{"formula": "CuSbSeTe", "sg": "#156", "xc": "PBE", "remark": "without LO-TO splitting", "highest zone-center phonon frequency [cm⁻¹]": 181}
{"formula": "PbSb2O6-type CaSb2O6", "sg": "P-31m", "case": "+2.25% uniaxial strain along [1-100], other dimensions held", "xc": "PBEsol", "remark": "without LO-TO splitting", "highest zone-center phonon frequency [cm⁻¹]": 636}
{"formula": "La₂Si₂O₇", "sg": "#227", "case": "uniaxial strain ∥ [001]: -2.4%, transverse dimensions constant", "xc": "r2SCAN+rVV10", "remark": "without LO-TO splitting", "highest zone-center phonon frequency [cm⁻¹]": 699}
{"formula": "Ga₄Se₃S", "sg": "#187", "measured": "Ga4Se3S (alloy, P-6m2): highest zone-centre phonon 324.9 cm⁻¹ (300 K, Raman scattering)", "xc": "PET-MAD-S 1.6+D3(BJ) (machine-learned potential)", "remark": "without LO-TO splitting", "highest zone-center phonon frequency [cm⁻¹]": 338}